Calculated properties

Sc2Cd [I4/mmm] by RPA@r2SCAN → ΔHf -0.19 eV atom⁻¹
TiLi2Br6 [P-31m] by TASK → mh* (harmonic average over directions) 1.060 mₑ
ZnAl5Ag12 [P-62m] by DFT-r2SCAN → atomic volume 16.4 Å^3/atom
Cu3Ag [P63/mmc] by MACE-MPA-0 (machine-learned potential) → K0 115 GPa
Al4Ni2CoRh [Amm2] by DFT-PBEsol → magnetization M 0.04 μ_B/atom
CS14 [R-3m], -1.5% (0001) biaxial strain by M06-2X → calculated lowest direct bandgap 6.123 eV
VTaCu6Te8 [P-4m2], +1% (110) biaxial strain by DFT-PBEsol → mh* (harmonic average over directions) 0.387 mₑ, total energy per atom referenced to zero strain 1.019 meV atom⁻¹, average in-plane stress (tensile positive) 0.705 GPa
MnTiO3 [R3c] by DFT-r2SCAN (remark: not the ground state) → ΔHf -2.83 eV atom⁻¹; vs lab value: MnTiO3 (R-3): formation enthalpy -1359 kJ/mol, or -2.817 eV/atom (298 K, Kubaschewski's thermochemical tables)